First-principles data

[optB86b-vdW] lead monoxide [R3m]: volume per atom = 18.4 Å3/atom; vs measured: PbO (P4/nmm): volume = 19.64 Å³/atom (diffraction)
[PBEsol] IrRhO4 [P-42_1m]: volume per atom = 10.4 Å3/atom